{"formula": "trigonal Mg1 Np1 O6 Pb1", "sg": "P-31c", "xc": "r²SCAN", "magnetization M [μB/atom]": 0.0}
{"formula": "C13H15CuN3O5", "sg": "Pc", "xc": "r2SCAN+rVV10", "magnetization M [μB/atom]": 0.0}
{"formula": "tetragonal iron platinum (FePt)", "sg": "I4_1/amd", "xc": "r²SCAN", "magnetization M [μB/atom]": 1.8, "measured": "FePt (P4/mmm): saturation moment per atom 1.7 μB (magnetization)"}
{"formula": "monoclinic Al2 Cr1 In1 Se6", "sg": "C2/c", "xc": "r²SCAN", "magnetization M [μB/atom]": 0.0}
{"formula": "orthorhombic Co1 Np1 S3 Tl1", "sg": "Cmcm", "xc": "r²SCAN", "magnetization M [μB/atom]": 0.0}
{"formula": "Mn3Cr3Sb2O16", "sg": "Cm", "xc": "r2SCAN+U", "magnetization M [μB/atom]": 0.7}
{"formula": "hexagonal Pb3 Y5", "sg": "P6_3/mcm", "xc": "r²SCAN", "magnetization M [μB/atom]": 0.1}
{"formula": "monoclinic Cr2 Na2 Te6 Ti1", "sg": "C2/m", "xc": "r2SCAN+rVV10", "magnetization M [μB/atom]": 0.5}
{"formula": "Ti8Sn2Bi", "sg": "C2/m", "xc": "r²SCAN", "magnetization M [μB/atom]": 0.0}
{"formula": "hexagonal Co1 Ge2 In3 Y3", "sg": "P-62m", "xc": "r²SCAN", "magnetization M [μB/atom]": 0.0}
{"formula": "cubic Cu1 Eu1", "sg": "Pm-3m", "xc": "r²SCAN", "magnetization M [μB/atom]": 3.7}
{"formula": "Ba7Ag2Au2", "sg": "Imm2", "xc": "r²SCAN", "magnetization M [μB/atom]": 0.0}